Computed values

NaPt3Al (space group P6/mmm) by DFT-r2SCAN -> ΔHf -0.66 eV per atom
monoclinic LiPSe2 (space group Cm, #8) by DFT-PBE -> ΔHf -0.50 eV per atom
diantimony tritelluride, two-dimensional crystal by PBE+D4 -> conduction band minimum below the vacuum level 4.13 eV
cubic Zn4Ni (space group Im-3m, #229) by PET-OMat-S (machine-learned potential) -> incompressibility 69 GPa
tetragonal ordered Ba0.5Sr0.5Hf0.5Ti0.5O3 (space group P4/nmm, #129) by DFT-PBEsol -> cell volume per atom 13.2 Å³/atom
cubic Cd2Ge (space group Fm-3m, #225) by WC -> density of electronic states g(E) within roughly 0.2 eV on either side of the Fermi level 0.255 states/eV per atom, average Fermi velocity 9.309 10⁵ m/s
hexagonal ordered In0.5Ga0.5S (space group P63mc, #186) by PBE+D3(BJ) -> incompressibility 32 GPa
greenockite (cadmium monosulfide) by Stillinger-Weber (force field) (remark: without LO-TO splitting) -> highest optical phonon frequency at Γ 383 cm^-1 [observed: CdS (F-43m): highest zone-centre phonon 246 cm⁻¹ (film, 4.1 nm, 100 K, in situ resonant Raman)]
trigonal ordered Hg0.5Zn0.5Te (space group P3m1, #156) by PET-OMat-S (machine-learned potential) -> lowest zone-center optical phonon frequency (negative if imaginary) 27.53 cm^-1
orthorhombic ReMo3S8 (space group Imm2, #44), -2% biaxial strain in the (010) plane by vdW-DF2 -> density of electronic states g(E) within roughly 0.4 eV on either side of the Fermi level 0.238 states/eV per atom
BiGa2AlP4 (space group Pm) by DFT-r2SCAN -> computed VBM–CBM gap 0.00 eV
C11b molybdenum digermanide, +0.5% biaxial strain in the (001) plane by DFT-PBE -> lowest zone-center optical phonon frequency (negative if imaginary) 171.0 cm^-1
orthorhombic SnZnCdO4 (space group Pmma, #51), +0.8% biaxial strain in the (001) plane by DFT-PBE -> electron band mass 0.15 m_0
tetragonal Cu3Sn5O8 (space group P4mm, #99) by rev-vdW-DF2 -> cell volume per atom 16.5 Å³/atom
rock-salt YSb (space group Fm-3m) by AM05 -> computed VBM–CBM gap 0.00 eV
tetragonal ordered PbTi0.5Hf0.5O3 (space group P4/mmm, #123) by DFT-PBEsol -> average distance from each atom to its closest neighbor 2.137 Å, lattice parameter a 4.035 Å, cell length c 7.985 Å, avg. NN distance at the Hf site (6 neighbors) 2.038 Å
orthorhombic InZnCuSb2 (space group Pmmm, #47) by DFT (LDA) (remark: doubtful) -> Fermi-level density of states 0.459 states/eV per atom
hexagonal ordered Zr0.5Ti0.5N (space group P-6m2, #187) by PET-OMat-S (machine-learned potential) -> cell volume per atom 10.9 Å³/atom
trigonal ordered Ga0.5Al0.5N (space group P3m1, #156), -0.8% biaxial strain in the (0001) plane by DFT-PBE -> strain energy per atom 2.016 meV atom⁻¹, average in-plane stress (tensile positive) -3.531 GPa
Sr2NiMoSe6 (space group Fm-3m) by DFT-PBEsol -> ΔHf -0.71 eV per atom
hexagonal ordered W0.5Mo0.5SSe (space group P-6m2, #187) by GFN1-xTB (tight binding) (remark: doubtful: it relaxed to a cell whose proportions differ from the given one's by over 8%) -> lowest zone-center optical phonon frequency (negative if imaginary) 24.49 cm^-1
tetragonal Zr3Si (space group P42/n, #86) by DFT-PBEsol -> density of electronic states g(E) within roughly 0.4 eV on either side of the Fermi level 0.970 states/eV per atom
tetragonal AlMnSr2O6 (space group P4/mmm, #123) by SevenNet-l3i5 (machine-learned potential) -> lowest zone-center optical phonon frequency (negative if imaginary) 109.0 cm^-1
cubic barium zirconium oxide, at 1.5 GPa by DFT (LDA) -> lowest zone-center optical phonon frequency (negative if imaginary) 104.8 cm^-1, direction-averaged optical dielectric constant 4.924, mean long-wavelength refractive index 2.219, birefringence (ne − no) 0.000 [observed: BaZrO3 (Pm-3m) at ambient pressure: electronic permittivity 4]
rhombohedral ordered CdSe0.5Te0.5 (space group R3m, #160), -1% biaxial strain in the (0001) plane by DFT-PBE -> lowest zone-center optical phonon frequency (negative if imaginary) 30.92 cm^-1
rhombohedral Cs2FCl (space group R-3m, #166) by vdW-DF-cx -> electron band mass 0.41 m_0
rock salt titanium(IV) carbide (space group Fm-3m, #225), +2% uniaxial strain along [001] by DFT-r2SCAN -> computed VBM–CBM gap 0.00 eV
CdZnCl2Br2 (space group Cm), +2% biaxial strain in the (100) plane by PET-MAD-S 1.6+D3(BJ) (machine-learned potential) -> strain energy per atom 4.912 meV atom⁻¹, average in-plane stress (tensile positive) 1.547 GPa
tetragonal PbInPt5 (space group P4/mmm, #123) by vdW-DF-cx -> density of electronic states g(E) within roughly 0.2 eV on either side of the Fermi level 0.442 states/eV per atom
SrPbP (space group P-6m2) by PET-OMat-S (machine-learned potential) (remark: without LO-TO splitting) -> highest optical phonon frequency at Γ 171 cm^-1
double perovskite Pb2MgTeO6 (space group Fm-3m, #225) by DFT-r2SCAN -> lattice parameter a 7.985 Å, D_calc 8.640 g/cm^3, average distance from each atom to its closest neighbor 2.117 Å [observed: a = 7.99 Å (cubic)]
rhombohedral NiFe (space group R-3m, #166) by DFT-PBEsol -> D_calc 8.855 g/cm^3, average distance from each atom to its closest neighbor 2.469 Å, lattice parameter a 2.469 Å, cell length c 12.21 Å, shortest Ni–X distance (X any atom) 2.469 Å [observed: NiFe (tetrataenite, P4/mmm): density 8.28 g/cm³]